Computed values

Li4RhH4 in I4/m, neutral vacant H site, 36-atom cell, chemical potentials of the pure elements | AM05 (remark: doubtful: it includes the strain energy of another functional's geometry) | defect formation enthalpy ΔHf: 0.97 eV
phenacite-type germanium(IV) nitride (0001), film thickness 7.8 Å | PBE+D3(BJ) (remark: doubtful: it includes the strain energy of another functional's geometry) | surface energy γ: 2.20 J m-2
K3AuGe4 (100) in Pmmn, film thickness 13.1 Å | r2SCAN (remark: doubtful: it includes the strain energy of another functional's geometry) | surface energy γ: 0.35 J m-2
BaCaF4 (11-20) in R-3m, film thickness 8.3 Å | PW91 | ionization potential: 6.52 eV
InAl3C3 in P-6m2 | optB88-vdW | density of states within about 0.4 eV of the Fermi energy: 0.246 states/eV per atom
ScCuS2 in P3m1, neutral vacant Cu site, 36-atom supercell | PW91 | computed max. energy gap near EF: 1.022 eV | computed energy gap between occupied and unoccupied states: 0.000 eV; vs experiment: undoped ScCuS2 (P3m1): band gap = 2.05 eV (powder, diffuse reflection spectroscopy)
NiCu in C2/m | MEAM (force field) | cell volume per atom: 11.3 Å³/atom
Ga2AlSb3 in P3m1, (11-20) surface, 4.4 Å film | PBE | nearest-neighbor distance averaged over all atoms: 2.645 angstrom | height difference between the highest and lowest nuclei in the film: 2.799 angstrom | minimum distance between any two atoms: 2.642 angstrom